Computed values

hexagonal Zr5RuSb3 [P6_3/mcm], neutral V_Sb defect, 36-atom supercell / PBEsol / density of states within about 0.4 eV of the Fermi level 0.776 states/eV per atom
trigonal Mg3Cd3S4Te2 [P3m1], Sb_Te defect (next to 3 Cd and 1 Mg), 1 in every 8 substituted / PBEsol+D3(BJ) (remark: doubtful: the moment doesn't fit the electron count, so bands are partly filled on this k-mesh) / net spin moment of the cell 0.594 μB / largest spin moment on one atom 0.249 μB
monoclinic CoPS (0 1 0) [P2_1/c], thickness t = 8.0 Å / r²SCAN / mean distance to the nearest neighbour 2.139 Å / distance between the film's outermost nuclei 6.839 Å / shortest distance between two atoms 2.117 Å
orthorhombic LaSe2 (1 0 0) [Immm], thickness t = 4.3 Å / HSE06 / electron affinity 2.99 eV
orthorhombic Mg2ZnS2Te [Cmc2_1] / PBEsol / density 3.477 g/cm³ / mean distance to the nearest neighbour 2.423 Å / lattice constant a 12.15 Å / lattice constant b 7.141 Å / lattice constant c 6.733 Å / mean distance from Te to its 4 nearest neighbours 2.700 Å
tetragonal Ca2Mg5As3N2 [I4/mmm], neutral V_Mg defect (site 2 of 2), 24-atom supercell / HSE06 / density of states within about 0.4 eV of the Fermi level 0.546 states/eV per atom
In2Sb4Se4Te5, sheet / r²SCAN (remark: doubtful) / ionization potential 5.30 eV
cubic NaTi2O4 [Fd-3m] / GFN1-xTB (tight binding) / density of states within about 0.4 eV of the Fermi level 0.720 states/eV per atom
monoclinic CdZnSSe [Pm], neutral V_S defect (site 4 of 4), 32-atom supercell / LDA / computed widest gap near the Fermi level 0.863 eV / computed gap between filled and empty levels 0.863 eV [observed: Cd0.5Zn0.5S0.5Se0.5 (wurtzite, P63mc): band gap = 2.43 eV (film, 300 K, optical transmission)]
monoclinic SiP2O7 [P2_1/c], Bi_Si defect, 1 in every 4 substituted / r2SCAN+D3(BJ) / substitution energy 7.40 eV
Mg2NiAg [Fm-3m], neutral Mg vacancy, 32-atom cell, from the pure elements / optB88-vdW (remark: doubtful: it includes the strain energy of another functional's geometry) / formation energy 2.02 eV
orthorhombic CoNi [Pmmn] / rMS-RPBEl / density of states within about 0.4 eV of the Fermi level 0.844 states/eV per atom / spin polarisation near the Fermi level -65.62 % / largest spin moment on one atom 1.883 μB [observed: CoNi (alloy, Fm-3m): ordered moment = 1.8 μB (for Co, neutron diffuse scattering)]